Computed values

According to DFT (r2SCAN), CaNi5Ge3 in Cmcm has an average volume per atom of 15 Å^3/atom.
In the lab, TiSb2 (I4/mcm) shows a volume of 21.51 Å³/atom (293 K, diffraction). At the DFT (PBE) level, titanium diantimonide (TiSb2) in I4/mcm, #140 shows an average volume per atom of 22 Å^3/atom.
According to hybrid DFT (HSE06), potassium lanthanum double tungstate (KLaW2O8) in P4/nnc, #126 has an average volume per atom of 16 Å^3/atom.
At the DFT (r2SCAN) level, NiCoMn2Se4 in P1, #1 shows a density of 5.00 g/cm^3 and a cohesive energy of 3.83 eV atom⁻¹.
At the DFT (PBEsol) level, LaPtSb in P63mc, #186 (compare: elements) shows a GGA-PBEsol atomic volume of 24.47 Å^3/atom and a PBEsol formation energy of -1.174 eV atom⁻¹.
At the DFT (r2SCAN) level, Na3LiCu2S3 in P4/nmm, #129 shows a magnetic moment of 0.0 μB/atom.
At the DFT (r2SCAN) level, KFeGeO4 in P63 shows an average volume per atom of 16 Å^3/atom.
At the r2SCAN+U level, Ba4Mn2Nb2O11 in C2/m shows a density of 6.08 g/cm^3 and an energy relative to competing phases of 13 meV/atom.
At the r2SCAN+rVV10 level, NaTlS in R-3m, #166 shows a theoretical direct band gap of 2.10 eV.
In the lab, KSb (LiAs type, P21/c) shows a density of 3.571 g/cm³ (single crystal, X-ray density, X-ray diffraction). In the lab, KSb (P21/c) shows a band gap of 0.9 eV. At the HSEsol level, KSb in C2221 shows a theoretical direct band gap of 1.04 eV and a density of 3.41 g/cm^3.
According to isotropic Eliashberg theory in PBEsol, SrPtGe2As in I4mm, #107 has an isotropic Eliashberg Tc of 0.0 K.
At the DFT (r2SCAN) level, IrZn3 in P63/mmc shows an average volume per atom of 14 Å^3/atom.
According to DFT (r2SCAN), Li4MoO5 in I4, #79 has a density of 3.82 g/cm^3, an energy relative to competing phases of 32 meV/atom and a cohesive energy of 4.88 eV atom⁻¹.
According to the learned potential PET-MAD, at its own relaxed structure and not DFT's, Hg5O2Cl2 in P-1, #2 has a MLIP-relaxed volume of 23.16 Å^3/atom, a ML-potential energy of formation for structures optimised with the same potential of -0.441 eV atom⁻¹ and a ΔE_MLIP vs. competing phases (all phases MLIP-relaxed) of 69 meV/atom.
According to hybrid DFT (HSE06), copper antimony diselenide (CuSbSe2) in Cmc21, #36 has a theoretical direct band gap of 1.06 eV.
According to hybrid DFT (HSE06), KSnCl3 in Pnma has a theoretical direct band gap of 4.12 eV.
At the r2SCAN+rVV10 level, CsMnH3 in P63/mmc, #194 shows a theoretical band-gap energy of 1.8 eV.
At the r2SCAN+rVV10 level, Cs2HgNiCl6 in Fm-3m shows a heat of formation of -1.6 eV atom⁻¹.
At the DFT (r2SCAN) level, RbCrCl3 in C2/m, #12 shows a theoretical direct band gap of 0.91 eV.
At the DFT (r2SCAN) level, CsPF6 in P63/mmc shows a density of 3.42 g/cm^3, an energy relative to competing phases of -230 meV/atom and a cohesive energy of 4.21 eV atom⁻¹.
According to DFT (PBE), Cr3OsH2 in P-6m2, #187 has a heat of formation of 0.0 eV atom⁻¹.
According to derived from the RPA on formation and cohesion (on PBEsol's orbitals), Li7GaSi2 in Amm2, #38 has a RPA-calculated energy of formation per atom of lithium of -0.39 eV.
At the DFT (r2SCAN) level, AuSnF8 in C2/m, #12 shows an average volume per atom of 14 Å^3/atom.
According to r2SCAN+rVV10, NaIn5Se5S3 in Cm has an average volume per atom of 29 Å^3/atom.